DFT results

Task: estimate the PET-OMAD-S (machine-learned potential) result for MgIn2Te4 [I4/m].
Answer: V/N 33.5 Å³/atom

Q: What does HISS give for Sc3VP4 [P3m1]?
A: The V/N is 17.6 Å³/atom.

Task: estimate the r2SCAN result for MnP-type NiSi (uniaxial strain ∥ [100]: +1%).
Answer: V/N 11.9 Å³/atom
In experiments on unstrained NiSi (Pnma), the volume is 12.10 Å³/atom (diffraction).

Q: What does PET-OMat-S (machine-learned potential) give for Ag4AuSn [C2]?
A: The V/N is 18.7 Å³/atom.

Task: estimate the PBEsol result for Rb2CaSnO4 [P2/m].
Answer: V/N 15.8 Å³/atom

Q: What does r²SCAN+rVV10 give for PtIrSi [P4/nmm]?
A: The V/N is 14.8 Å³/atom.

Q: What does GFN1-xTB (tight binding) give for Ga3Al2P4N [R3m]?
A: The V/N is 20.3 Å³/atom.

Task: estimate the SCAN+rVV10 result for BaAl2O4 [C2] (uniaxial strain ∥ [001]: -1.2%) (remark: doubtful).
Answer: V/N 14.6 Å³/atom
Experimentally, unstrained BaAl2O4 (P6322) has a volume of 14.88 Å³/atom (diffraction).

Q: What does r2SCAN give for chalcopyrite ZnGeAs2 [I-42d] (+2.4% biaxial strain in the (110) plane)?
A: The V/N is 23.4 Å³/atom.
In experiments on unstrained ZnGeAs2 (I-42d), the volume is 22.40 Å³/atom (diffraction).

Task: estimate the PET-MAD-S 1.6 (machine-learned potential) result for Li2AlBSe4 [I-4].
Answer: V/N 20.6 Å³/atom

Q: What does PBEsol give for YGa2Si2 [C2/m] (remark: doubtful)?
A: The V/N is 18.5 Å³/atom.

Task: estimate the HSE12s result for SrZn2GaSi [I4mm] (uniaxial strain ∥ [100]: +2.4%).
Answer: V/N 20.4 Å³/atom

Q: What does HSE03 give for V2Al3Zn3 [C222] (remark: doubtful)?
A: The V/N is 14.8 Å³/atom.

Q: What does r2SCAN give for La2YLuPSbBi2 [Pm]?
A: The V/N is 31.1 Å³/atom.

Q: What does PET-MAD-S 1.6 (machine-learned potential) give for Ga3In2P4Sb [Imm2]?
A: The V/N is 23.9 Å³/atom.

Q: What does SCAN give for TiPtCu2 [P4/mmm]?
A: The V/N is 13.4 Å³/atom.